Simulation summary

CsCl-type HfCo(110), 11.0-Å-thick slab by rev-vdW-DF2 (remark: not the ground state) → density of electronic states g(E) within roughly 0.2 eV on either side of the Fermi level 0.789 states/eV per atom, largest local spin magnetic moment μ$_{spin}$ 0.000 Bohr magnetons
pyrite-type PtSb$_2$(001), 9.8-Å-thick slab by DFT-r2SCAN → density of electronic states g(E) within roughly 0.2 eV on either side of the Fermi level 0.301 states/eV per atom
tetragonal WSi2 (space group I4/mmm), (101) surface, 14.9 Å film by AM05 → density of electronic states g(E) within roughly 0.2 eV on either side of the Fermi level 0.371 states/eV per atom
LaCuAl3, (100) film, about 8 Å thick, with Co for the outermost Cu by optB86b-vdW → density of electronic states g(E) within roughly 0.2 eV on either side of the Fermi level 0.704 states/eV per atom
trigonal Y$_3$Si$_2$I(11$\bar{2}$0) (space group P$\bar{3}$m1), 6.2-Å-thick slab by DFT-PBEsol → density of electronic states g(E) within roughly 0.2 eV on either side of the Fermi level 0.942 states/eV per atom
monoclinic NbSnPtS$_6$ (space group Cm) by DFT-PBE → density of electronic states g(E) within roughly 0.2 eV on either side of the Fermi level 0.403 states/eV per atom
hexagonal Sc$_4$CdPb (space group P$\bar{6}$m2) by DFT-PBEsol → density of electronic states g(E) within roughly 0.2 eV on either side of the Fermi level 1.397 states/eV per atom
TiSi2-type TiGe$_2$ by DFT (LDA) → density of electronic states g(E) within roughly 0.2 eV on either side of the Fermi level 0.377 states/eV per atom
hexagonal close-packed Rh(0001), 4.4-Å-thick slab by DFT (LDA) → density of electronic states g(E) within roughly 0.2 eV on either side of the Fermi level 1.938 states/eV per atom
fct CoPt by DFT (LDA) → density of electronic states g(E) within roughly 0.2 eV on either side of the Fermi level 1.197 states/eV per atom, ⟨v$_F$⟩ 3.698 10⁵ m/s, DOS spin polarization near E$_F$ -65.06 %, largest local spin magnetic moment μ$_{spin}$ 1.927 Bohr magnetons [observed: ordered moment 1.7 μB (for Co, on a powder)]
tetragonal NiRu(110) (space group P4/mmm), 10.9-Å-thick slab by DFT-r2SCAN → density of electronic states g(E) within roughly 0.2 eV on either side of the Fermi level 1.364 states/eV per atom
HfZrVN3 (space group P3m1), (11-20) surface, 7.9 Å film by DFT-r2SCAN (remark: doubtful) → density of electronic states g(E) within roughly 0.2 eV on either side of the Fermi level 0.560 states/eV per atom